First-principles data

Mg2SnCl6 (space group P-31m) by r2SCAN+rVV10 shifted to the HSE06 gap -> refractive index at 589 nm (E ⊥ c) 1.96, refractive index n in the crystallographic c direction at λ = 589 nm 1.97
Ca3SbP (space group Pmmn) by hybrid DFT (HSE06) -> theoretical Eg^dir 1.29 eV, theoretical SOC-corrected band gap 1.23 eV, theoretical lowest direct energy gap with spin–orbit effects 1.23 eV
FrRb3Na2Bi2 (space group P3m1) by r2SCAN+rVV10 -> valence-band separation Ev1 − Ev2 0.00 eV
B4H16Hf (space group #215) by r2SCAN+rVV10 -> Pugh's ductility index (B/G) 1.59, longitudinal sound velocity 2.69 km s⁻¹, transverse elastic wave velocity vt 1.58 km s⁻¹, mean sound velocity vm 1.75 km s⁻¹, T_Debye 250 K, minimum lattice thermal conductivity κ_min 0.75 W/mK
Cu3NbO12Ti3 (space group #148) by DFT (r2SCAN) -> plasma frequency ωp 1.10 eV, √⟨v_F²⟩ 1.85 ×10⁵ m/s, figure of merit ρ0λ 82.5 ×10⁻¹⁶ Ω m², minimum plasma frequency 1.01 eV, largest intraband plasma frequency 1.14 eV, resistivity × MFP along the best axis 73.9 ×10⁻¹⁶ Ω m²
full-Heusler CrFe2Si by DFT (r2SCAN) -> me* 1.90 m0
Cd2F9Rb3Sn (space group #164) by DFT (r2SCAN) -> energy above hull (E_hull) 55 meV per atom, cohesion energy 3.69 eV atom⁻¹, volumetric mass density 4.67 g/cm^3, E_form (SOC) -2.649 eV atom⁻¹
BiFeO3 (BFO) (space group #6) by r2SCAN+U -> largest local spin moment inside an integration sphere 3.76 μB [experiment: BiFeO3 (R3c): ordered moment = 3.9 μB (for Fe, give or take 0.2, including the spin that spreads onto neighbouring oxygen, at 5 K, by inelastic neutron scattering, on a single crystal)]
Mg2InTi3S8 (space group R-3m) by DFT (r2SCAN) -> Mg–S nearest-neighbor distance 2.42 Å, Ti–S nearest-neighbor distance 2.50 Å, In–S nearest-neighbor distance 2.62 Å
V2RuPt (space group C2/m) by DFT (r2SCAN) -> V 3d partial density of states at the Fermi level per eV per V atom 0.53, Ru 4d partial density of states at the Fermi level per eV per Ru atom 0.16, Pt 5d partial density of states at the Fermi level per eV per Pt atom 0.11
Ag3Au2Sc3 (space group #189) by DFT (r2SCAN) -> electric field gradient Vzz at Sc 2.87 ×10²¹ V/m², η of the EFG at Sc 0.45, magnitude of the Sc quadrupole coupling constant 15.3 MHz, highest nuclear quadrupole resonance frequency of scandium 3.21 MHz, electric field gradient Vzz at Ag 11.8 ×10²¹ V/m², η of the EFG at Ag 0.05
C22H16N2O8 (space group #2) by r2SCAN+rVV10 -> effective electron mass in the a direction 3.5 m0, electron effective mass me* at 5° from the (001) normal 19 m0
Hf2ZrTiN (space group P4/mmm) by DFT (r2SCAN) -> electric field gradient Vzz at N 0.60 ×10²¹ V/m², η of the EFG at N 0.00, magnitude of the N quadrupole coupling constant 0.298 MHz, highest nuclear quadrupole resonance frequency of nitrogen 0.223 MHz
Ac2N4Pu (space group #139) by DFT (r2SCAN) -> bulk resistivity times mean free path along the axis where the product is largest 355 ×10⁻¹⁶ Ω m², degree of spin polarization of the current 100 %
Al4MnPt3Y2 (space group #115) by DFT (r2SCAN) -> total magnetic moment per atom 0.00 μB/atom
AuSb2Se (space group C2/m) by DFT (r2SCAN) -> electric field gradient Vzz at Sb 5.81 ×10²¹ V/m², η of the EFG at Sb 0.00, magnitude of the Sb quadrupole coupling constant 76.3 MHz, highest nuclear quadrupole resonance frequency of antimony 22.9 MHz, electric field gradient Vzz at Se 2.70 ×10²¹ V/m², η of the EFG at Se 0.82